Simulation summary

At the SevenNet-0 (machine-learned potential) level, W2MoO9 (Cmmm) (+1.5% [001] uniaxial strain) shows a volume of 14.6 Å³ per atom.
At the PBE+U level, Cr3AsF12 (Im-3m) shows a calculated gap between filled and empty bands at the mesh's k-points, which can be wider than the band gap (0 if under 0.1 eV) of 2.11 eV.
According to LAK, La2Au4AgPb (R-3m) has a calculated band gap of 0.00 eV.
At the PET-MAD-S 1.6 (machine-learned potential) level, Li2AgSn (Fm-3m) shows a volume of 17.0 Å³ per atom. In experiments on it, the volume is 17.68 Å³/atom (diffraction).
According to PBE, GeSi2O6 (C2) ((100) plane strained biaxially by +1.5%, remaining dimensions unchanged) has a mean distance to the nearest neighbour of 1.657 Å and a shortest distance from O to its first shell of neighbours of 1.639 Å.
According to HSE06@PBE, SiC (carborundum) (P3m1) has a calculated band gap of 2.66 eV. In experiments on SiC (4H, P63mc), the band gap is 3.23 eV (300 K).
At the PET-MAD-S 1.6 (machine-learned potential) level, KSr2AsI2 (P-6m2) shows a bulk modulus of 23 GPa.
At the r²SCAN level, BiBa2NbO6 (P4/mmm) shows a calculated band gap of 0.00 eV. Experiment gives BiBa2NbO6 (double perovskite, R-3) a band gap of 2.8 eV (film, 300 K, UV-vis-NIR absorption).
According to LDA, Mo2RhNiAl4 (R-3m) (under 4 GPa) has a volume of 13.1 Å³ per atom.
According to PET-OMAD-S (machine-learned potential), C15 MgZn2 (Fd-3m) (-3% biaxial strain in the (001) plane) has a volume of 15.5 Å³ per atom. Measurements on unstrained MgZn2 (P63/mmc) find a volume of 16.23 Å³/atom (diffraction).
At the SCAN level, Pb2SSe (P4/mmm) (ε_biax = +1.2% in the (001) plane) shows a volume of 28.4 Å³ per atom.
According to r2SCAN+rVV10, Zr5CuSn3 (P6_3/mcm) has a density of states within about 0.4 eV of the Fermi level of 0.739 states/eV per atom.
According to PBEsol, B4N3P (P3m1) has a lattice constant a of 2.689 Å, a lattice constant c of 9.118 Å, a density of 3.380 g/cm³ and a mean distance to the nearest neighbour of 1.607 Å.
According to PBE, PdNiSi2 (P2_1/m) has an energy of formation of -0.50 eV per atom.
At the optB88-vdW level, ReFe3Ge8 (C222) shows a net moment of 0.32 μB per atom.
According to PBE, Al2PAs (P2_13) (remark: doubtful) has a static permittivity of 17.6.
At the r²SCAN level, MgZn2O3 (Cm) (+2.4% biaxial strain in the (100) plane) shows a longest distance from Zn to its first shell of neighbours of 2.009 Å and a strain normal to the (100) plane of -2.647 %.
At the PBEsol level, an atomically thin sheet of Mg2H2O3 (in-plane εxx = εyy = +3%) shows an ionization potential of 3.85 eV.
According to PBEsol, CrTaO4 (chromium(III) tantalate) (Cmmm) ((001) plane strained biaxially by -3%, remaining dimensions unchanged) has a net moment of 0.50 μB per atom.
At the Stillinger-Weber (force field) level, an atomically thin sheet of WSSe (uniaxial ε = +1.5% along the shortest lattice translation) shows an energy relative to the unstrained cell of 2.514 meV/atom and a uniaxial stress, positive in tension of 1.782 N/m.
At the r2SCAN+SOC level, LiCaGa (P-6m2) shows a density of states within about 0.2 eV of the Fermi level of 0.740 states/eV per atom.
At the PET-OMat-S (machine-learned potential) level, Mn4InAlB4 (Cmmm) (+2.25% shear strain between [001] and [100]) shows an energy relative to the unstrained cell of 2.091 meV/atom and a shear stress of 3.044 GPa.
At the PBE level, NbIrGe (Pnma) (ε_biax = +1.5% in the (001) plane) shows a lattice constant a of 6.599 Å, a lattice constant b of 3.982 Å, a lattice constant c of 7.374 Å, a density of 12.26 g/cm³, a mean distance to the nearest neighbour of 2.551 Å and a shortest distance from Ge to its first shell of neighbours of 2.469 Å. As measured, NbIrGe (Pnma) has a = 6.455, b = 3.892, c = 7.411 Å (diffraction, on the paper's own axes).
According to PBEsol, Mg2TiSiO6 (R3) (-2.4% [11-20] uniaxial strain) has an energy relative to the unstrained cell of 5.467 meV/atom and a uniaxial stress, positive in tension of -7.535 GPa.
According to rev-vdW-DF2, VZrSe4 (P-6m2) has a density of 5.606 g/cm³, a mean distance to the nearest neighbour of 2.613 Å, a lattice constant a of 3.519 Å, a lattice constant c of 12.65 Å and a mean distance from the Zr site to its 6 nearest neighbours of 2.674 Å.
At the r²SCAN level, Sc2Ge2Te5 (P-3m1) (remark: doubtful: it includes the strain energy of another functional's geometry) shows an energy of formation of -0.76 eV per atom.
According to PBE+D3, 1T-SnSe2 (P-3m1) (+0.5% uniaxial strain along [11-20]) has a volume of 26.9 Å³ per atom. As measured, unstrained SnSe2 (P-3m1) has a volume of 25.73 Å³/atom (diffraction).
According to PBE, an atomically thin sheet of SnPt4Se10 (in-plane εxx = εyy = +3%) has an electron affinity of 4.45 eV.
According to PBEsol, an atomically thin sheet of NbWS4 (in-plane uniaxial ε = -1%, ⊥ shortest lattice translation) has a density of states within about 0.2 eV of the Fermi level of 0.460 states/eV per atom, an energy relative to the unstrained cell of 1.176 meV/atom and a uniaxial stress, positive in tension of -1.184 N/m.
According to LDA, CdCrSe2 (R3m) has a net moment of 1.00 μB per atom.
At the PBE level, L12 PdCu3 (Pm-3m) shows an energy of formation of -0.10 eV per atom.
According to PET-MAD-S 1.6 (machine-learned potential), CdSnP2 (cadmium tin diphosphide) (R3m) has a volume of 25.8 Å³ per atom.